{"formula": "MnCr6Ga6", "sg": "Immm", "xc": "DFT (PBEsol)", "magnetization M [μB per atom]": 0.32}
{"formula": "CrMoO3", "sg": "R-3c", "xc": "DFT (r2SCAN)", "formation energy [eV/atom]": -1.79}
{"formula": "AsPbRb", "sg": "P6_3mc", "xc": "DFT (PBEsol)", "formation energy [eV/atom]": -0.31}
{"formula": "ordered NiS0.5Se0.5", "sg": "P-4m2", "xc": "GAM", "remark": "doubtful: it relaxed to a cell whose proportions differ from the given one's by over 8%", "N(E) within ~0.2 eV of EF [states/eV per atom]": 0.450, "average Fermi velocity [10⁵ m/s]": 2.563}
{"formula": "palmierite-type Ba3Nb2O8", "case": "pressure: 3 GPa", "xc": "DFT (PBEsol)", "volume [A^3/atom]": 16.3, "experimental value": "Ba3Nb2O8 (R-3m) at ambient pressure: volume = 17.29 Å³/atom (diffraction)"}
{"formula": "Cu4P3S4", "sg": "P-1", "case": "using the Cu4P3Se4 cell parameters", "xc": "hybrid DFT (HSE06)", "calculated direct band gap [eV]": 2.271}
{"formula": "MnNi4PtRu2", "sg": "P4/mmm", "xc": "DFT (PBEsol)", "formation energy [eV/atom]": 0.08}
{"formula": "sodium manganese(III) oxide", "sg": "P2/c", "case": "+0.75% strain applied along the [001] axis", "xc": "DFT (PBEsol)", "unit-cell edge length a [angstrom]": 2.833, "unit-cell edge length b [angstrom]": 6.285, "cell length c [angstrom]": 5.581, "D_calc [g/cm3]": 4.274, "mean nearest-neighbor separation [angstrom]": 2.012, "distance from manganese to the closest atom in its first coordination shell [angstrom]": 1.904, "experimental value": "unstrained NaMnO2 (β, Pmmn): density = 4.2 g/cm³"}